Calculated properties

LaHf2Pd9 [P4/mmm, No. 123], vanadium dopant on a hafnium site, site fraction 1/4
functional: HSE06
substitution energy: 2.19 eV

Sb2Se3 (010) [P21/m, No. 11], 6.0 Å thick
functional: HSE06
valence band maximum below the vacuum level: 6.17 eV
expt.: Sb2Se3 (orthorhombic, Pbnm setting, Pnma): ionisation energy 5.13 eV ((100) face, XPS valence band edge and secondary electron cut-off)

MgBrAt [C2/m], sheet, 2 layers
functional: HSEsol
valence band maximum below the vacuum level: 6.36 eV

thortveitite-type In2Si2O7, mercury dopant on an indium site (HgIn), site fraction 1/6
functional: r²SCAN
a-axis length: 6.715 Å
lattice constant b: 8.668 Å
lattice constant c: 4.709 Å
average nearest-neighbor distance at the 6-coordinate dopant site: 2.319 Å
lattice volume change on a per-atom basis: 1.131 %

La3GeS2 (11-20) [P-3m1, No. 164], 10.6 Å thick
functional: HSE06
theoretical electronic band gap: 0.00 eV

Ir2Pt [Cmcm], Co substituting for Pt, 1 in 12
functional: r²SCAN
a-axis length: 3.856 Å
lattice constant b: 11.64 Å
lattice constant c: 3.866 Å
average nearest-neighbor distance at the 12-coordinate dopant site: 2.700 Å
lattice volume change on a per-atom basis: -0.653 %

Sr5Pd2Sn [Fmmm]
functional: PBEsol
density of electronic states g(E) within roughly 0.4 eV on either side of the Fermi level: 0.564 states/eV per atom

NiAs-type MgTe, bismuth dopant on a magnesium site (BiMg), site fraction 1/24
functional: r²SCAN
a-axis length: 4.222 Å
lattice constant c: 6.934 Å
average nearest-neighbor distance at the 6-coordinate dopant site: 3.099 Å
lattice volume change on a per-atom basis: 1.683 %

SrCu3Ge2 [C2/m]
functional: r²SCAN
ΔHf: -0.28 eV per atom

In4Au3SnBi [P3m1, No. 156], lead dopant on an indium site (PbIn) (site 2 of 4), site fraction 1/16
functional: r2SCAN+SOC
density of electronic states g(E) within roughly 0.4 eV on either side of the Fermi level: 0.339 states/eV per atom

Ti3Cu4Ge2 [P31m, No. 157], neutral antisite germanium on the copper sublattice (GeCu) (12-fold site), 27-atom host supercell, chemical potentials taken from the elemental phases
functional: AM05
remark: doubtful: it includes the strain energy of another functional's geometry
ΔEf: 0.02 eV

Sc2In3Ga3N8 [P3m1]
functional: RS-DDH
theoretical largest spacing between adjacent energy levels near the Fermi level: 1.672 eV
theoretical energy gap between occupied and unoccupied states: 1.672 eV

Sn3Ge3Se2S2Te2 [Cm, No. 8]
functional: AM05
remark: doubtful: it includes the strain energy of another functional's geometry
alloy formation enthalpy from the Cm parent compounds Sn3Ge3Se4Te2 and Sn3Ge3S4Te2: -1.023 meV atom⁻¹

Ti6CuGa2 [P-62m, No. 189]
functional: BEEF-vdW
ΔHf: -0.23 eV per atom

Na3InCl6 [R-3, No. 148], bromine dopant on a chlorine site (BrCl), site fraction 1/18
functional: HSE06
a-axis length: 7.075 Å
average nearest-neighbor distance at the 4-coordinate dopant site: 2.903 Å
lattice volume change on a per-atom basis: 0.963 %

Ba5SSe4 (100) [Immm, No. 71], 9.2 Å thick
functional: LAK
remark: doubtful: it includes the strain energy of another functional's geometry
surface energy σ: 0.70 J/m2

khatyrkite (Al2Cu)
functional: r2SCAN+D3(BJ)
density of electronic states g(E) within roughly 0.4 eV on either side of the Fermi level: 0.315 states/eV per atom

Sc3TaCo4 [P4/mmm, No. 123], neutral antisite scandium on the tantalum sublattice (ScTa), 32-atom host supercell, chemical potentials taken from the elemental phases
functional: r²SCAN
ΔEf: -0.29 eV

ZrTi2N3 [P-3m1]
functional: vdW-DF2
density of electronic states g(E) within roughly 0.4 eV on either side of the Fermi level: 0.412 states/eV per atom

Ti3Zn2Ga [C2/m, No. 12], cadmium dopant on a gallium site (CdGa), site fraction 1/6
functional: r²SCAN
substitution energy: 1.38 eV

W2Mo3 (110) [I4/mmm, No. 139], 8.9 Å thick
functional: r2SCAN+SOC
vacuum work function: 4.75 eV

Sc4SiS3 [I4/mmm, No. 139], tellurium dopant on a sulfur site (TeS) (site 1 of 2), site fraction 1/12
functional: LDA
remark: doubtful: it includes the strain energy of another functional's geometry
substitution energy: 2.56 eV

Ca3ScCoO6 [R-3c], Ni substituting for Co, 1 in 4
functional: SCAN+rVV10
cell spin magnetic moment: 0.999 μ_B
highest spin moment of any atom: 0.963 μ_B

Ti3Pd5 [P4/mmm, No. 123], magnesium dopant on a palladium site (MgPd) (next to 5 Pd and 5 Ti), site fraction 1/20
functional: PBEsol
density of electronic states g(E) within roughly 0.4 eV on either side of the Fermi level: 0.774 states/eV per atom